{"formula": "bismuth antimonate", "sg": "Cmmm", "xc": "r²SCAN", "remark": "without LO-TO splitting", "top zone-centre optical mode [cm^-1]": 716, "experiment": "BiSbO4 (C2/c): highest zone-centre phonon = 783 cm⁻¹ (powder, Raman)"}
{"formula": "silver chromium disulfide", "sg": "R3m", "xc": "GGA-PBE", "volume [Å3/atom]": 18, "experiment": "volume = 18.11 Å³/atom (diffraction)"}
{"formula": "intermetallic Mg₁₇Eu₂Ru₄", "sg": "I4̄2m", "xc": "PBE+U", "cell length a [Å]": 10.05, "cell length c [Å]": 10.06}
{"formula": "scandium aluminate", "sg": "I4/mcm", "xc": "GGA-PBE", "remark": "doubtful", "hole effective mass mh* harmonically averaged over directions [m0]": 1.102}
{"formula": "Pd2Se3S", "sg": "P21", "case": "+2% biaxial strain in the (001) plane, other dimensions held", "xc": "rev-vdW-DF2", "near-Fermi-level density of states (DOS, window half-width ≈ 0.4 eV) [states/eV per atom]": 0.259, "E_strained − E_unstrained [meV/atom]": 9.886, "mean in-plane normal stress in the tension-positive convention [GPa]": 3.733}
{"formula": "ordered Ga₀.₅Al₀.₅Sb", "sg": "Cm", "xc": "PET-MAD-S 1.6 (machine-learned potential)", "isotropic shear modulus μ (Hill approximation) [GPa]": 29.22, "Hill-averaged Young's modulus [GPa]": 73.49, "Hill-averaged Poisson ratio": 0.257, "Vickers hardness predicted by an empirical model [GPa]": 4.413, "longitudinal wave speed cL in a polycrystal [km s⁻¹]": 4.302, "transverse acoustic velocity vT in polycrystalline form [km s⁻¹]": 2.459, "experiment": "Ga0.5Al0.5Sb (alloy, F-43m): Knoop hardness = 335 kgf/mm² (polycrystal)"}
{"formula": "intermetallic RuPt₂Ni", "sg": "P4/mmm", "case": "-1.2% uniaxial strain along [110]", "xc": "GGA-PBEsol", "volume [Å3/atom]": 13}
{"formula": "lutetium cobalt phosphide LuCo₄P₂", "sg": "P4₂/mnm", "xc": "GGA-PBEsol", "enthalpy of formation [eV/atom]": -0.9}
{"formula": "pre-perovskite lead titanate", "sg": "I4/m", "xc": "GGA-PBE", "effective mass of electrons [m0]": 1.08}
{"formula": "wurtzite zinc oxide", "xc": "PET-MAD-S 1.6+D3(BJ) (machine-learned potential)", "remark": "without LO-TO splitting", "top zone-centre optical mode [cm^-1]": 552, "experiment": "highest zone-centre phonon = 552 cm⁻¹ (the silent B1 mode, at 10 K, by inelastic neutron scattering, on a single crystal)"}
{"formula": "Ru7Co", "sg": "Amm2", "case": "+0.5% uniaxial strain along [001]", "xc": "GGA-PBEsol", "cell length a [Å]": 2.671, "length of lattice vector b [Å]": 8.392, "cell length c [Å]": 9.265, "mass density [g/cc]": 12.26, "average nearest-neighbor distance ⟨dNN⟩ [Å]": 2.583, "minimum first-shell distance around Ru [Å]": 2.573}
{"formula": "Zr2Ni", "sg": "I4/mcm", "case": "-1.2% biaxial strain in the (001) plane", "xc": "DFT-LDA", "computed energy band gap [eV]": 0.0, "experiment": "unstrained Zr2Ni (I4/mcm): band gap = 0 eV (a metal, no gap)"}
{"formula": "Mg4SSeTe2", "sg": "P4/mmm", "xc": "SevenNet-l3i5 (machine-learned potential)", "remark": "without LO-TO splitting", "top zone-centre optical mode [cm^-1]": 272}
{"formula": "gallium aluminum nitride Ga₂AlN₃", "sg": "P6₃mc", "xc": "optB88-vdW", "enthalpy of formation [eV/atom]": -1.1}
{"formula": "Zr₂InC MAX phase", "xc": "r²SCAN", "cell length a [Å]": 3.363, "cell length c [Å]": 15.04, "mass density [g/cc]": 6.971, "average nearest-neighbor distance ⟨dNN⟩ [Å]": 2.523, "minimum first-shell distance around In [Å]": 3.183, "distance from indium to the furthest atom in its first coordination sphere [Å]": 3.363, "experiment": "a = 3.34, c = 14.91 Å (MAX phase), density = 7.1 g/cm³"}
{"formula": "ordered Sb₂S₁.₅Se₀.₅Te", "case": "ultrathin sheet, +2.4% uniaxial strain in its plane, at right angles to a shortest lattice vector", "xc": "DFT-LDA", "remark": "doubtful", "CBM depth below vacuum [eV]": 4.9}
{"formula": "ordered Nb₀.₅Ta₂.₅ZrSi₂", "sg": "Cmm2", "xc": "MACE-MPA-0 (machine-learned potential)", "enthalpy of formation [eV/atom]": -0.6}
{"formula": "Fe4Co3Ni", "sg": "P4/mmm", "xc": "MACE-MPA-0 (machine-learned potential)", "enthalpy of formation [eV/atom]": 0.0}
{"formula": "KRuO4", "sg": "I41/a", "xc": "HSE", "net magnetization [μ_B/atom]": 0.2}
{"formula": "intermetallic TiNbRu₄Al₂", "sg": "P4/mmm", "xc": "r²SCAN", "enthalpy of formation [eV/atom]": -0.8}
{"formula": "ordered Mg₀.₅Zn₀.₅Cl₂", "sg": "P4̄m2", "case": "+1% uniaxial strain along [110]", "xc": "HSE06@PBE", "computed energy band gap [eV]": 5.6}
{"formula": "In₂GeSiO₇", "sg": "Cm", "xc": "GW (G0W0 from PBE)", "computed min. direct gap [eV]": 4.372}
{"formula": "potassium aluminum telluride KAlTe₂", "sg": "I4/mcm", "case": "-1% biaxial strain in the (001) plane", "xc": "MACE-MPA-0 (machine-learned potential)", "volume [Å3/atom]": 33}
{"formula": "ordered Hf₀.₇₅Zr₀.₂₅O₂", "sg": "Pmm2", "case": "-0.5% uniaxial strain along [001]", "xc": "GGA-PBEsol", "computed energy band gap [eV]": 4.3}
{"formula": "lutetium monosulfide", "sg": "F4̄3m", "xc": "GGA-PBEsol", "enthalpy of formation [eV/atom]": -1.5, "experiment": "LuS (Fm-3m): formation enthalpy = -416.6 kJ/mol (powder, 298 K, Knudsen effusion mass spectrometry with Gibbs-Duhem integration)"}
{"formula": "titanium tungsten oxide TiWO₅", "sg": "Pmn2₁", "xc": "WC", "remark": "doubtful: it includes the strain energy of another functional's geometry", "enthalpy of formation [eV/atom]": -2.6}
{"formula": "ordered HgS₀.₂₅Se₀.₇₅", "sg": "Cm", "xc": "DFT-LDA", "remark": "without LO-TO splitting", "top zone-centre optical mode [cm^-1]": 251}
{"formula": "corundum-type indium sulfide", "xc": "GGA-PBEsol", "computed energy band gap [eV]": 0.5, "experiment": "In2S3 (β, I41/amd): band gap = 2.0 eV"}
{"formula": "HfWO4", "sg": "P21", "case": "+3.6% uniaxial strain along [100]", "xc": "GGA-PBE", "E_strained − E_unstrained [meV/atom]": 10.59, "axial stress under uniaxial loading (tensile positive) [GPa]": 8.545}
{"formula": "GaSbAs₂", "sg": "R3m", "xc": "GGA-PBE", "near-Fermi-level density of states (DOS, window half-width ≈ 0.2 eV) [states/eV per atom]": 0.209, "average vF [10⁵ m/s]": 7.017}
{"formula": "ordered InGa₀.₅Al₀.₅O₃", "sg": "P6̄m2", "case": "-4.5% biaxial strain in the (0001) plane", "xc": "MACE-MPA-0 (machine-learned potential)", "volume [Å3/atom]": 11}
{"formula": "ordered Sn₀.₅Si₀.₅O₂", "sg": "P6₃mc", "xc": "r²SCAN+rVV10", "volume [Å3/atom]": 22}